First-principles data

With SevenNet-l3i5 (machine-learned potential), we obtain for SrAl2HfO6 (I-42m, tetragonal) a volume of 10.3 Å³/atom.
With PBEsol, we obtain for InAl7 (P4/mmm, tetragonal) a volume of 17.4 Å³/atom.
With PET-MAD-S 1.6 (machine-learned potential), we obtain for GeTa2C2Sn (P3m1, trigonal) a volume of 17.1 Å³/atom.
With PBEsol, we obtain for HfZrNbN3 (P-3m1, trigonal) ((0001) in-plane biaxial strain of +1.5%) a volume of 11.4 Å³/atom.
With PBE, we obtain for ZrSn2GeO8 (I-4, tetragonal) a volume of 11.3 Å³/atom.
With r2SCAN, we obtain for Zr2Pd5Zn5 (Cm) a volume of 16.1 Å³/atom.
Calculations on BAlN2 (P3m1) with optB86b-vdW yield a volume of 8.3 Å³/atom.
With MACE-MPA-0 (machine-learned potential), we obtain for spinel Co3S4 (+1.5% uniaxial strain parallel to [001]) a volume of 14.4 Å³/atom. In experiments on unstrained Co3S4 (Fd-3m), the volume is 14.84 Å³/atom (diffraction).
With PBEsol, we obtain for Fe6GaSn (P-6m2) (spins ferromagnetic) a volume of 12.4 Å³/atom.
With PBE, we obtain for Zn2SeTe (P-4m2, tetragonal) (+2% uniaxial strain parallel to [110]) a volume of 26.7 Å³/atom.
Calculations on Pd (Im-3m, cubic) with EAM (force field) yield a volume of 14.7 Å³/atom. Experimentally, Pd (Fm-3m) has a volume of 14.75 Å³/atom (diffraction).
With r2SCAN, we obtain for Cu2ZnGeTe4 (I-4) a volume of 27.2 Å³/atom.
Calculations on Mg2GeSiN4 (Pc) (+1% uniaxial strain along [100]) with LDA yield a volume of 11.0 Å³/atom.
Calculations on GaAlP2 (P3m1, trigonal) with PBEsol yield a volume of 20.4 Å³/atom.
With LDA, we obtain for L10 NiFe (P4/mmm, tetragonal) (input structure: Cmmm, No. 65) a volume of 10.5 Å³/atom. In the lab, it shows a volume of 11.49 Å³/atom (diffraction).
Calculations on Cd2Zn2S3Se (P3m1, trigonal) ((0001) in-plane biaxial strain of +3%) with Stillinger-Weber (force field) yield a volume of 23.4 Å³/atom.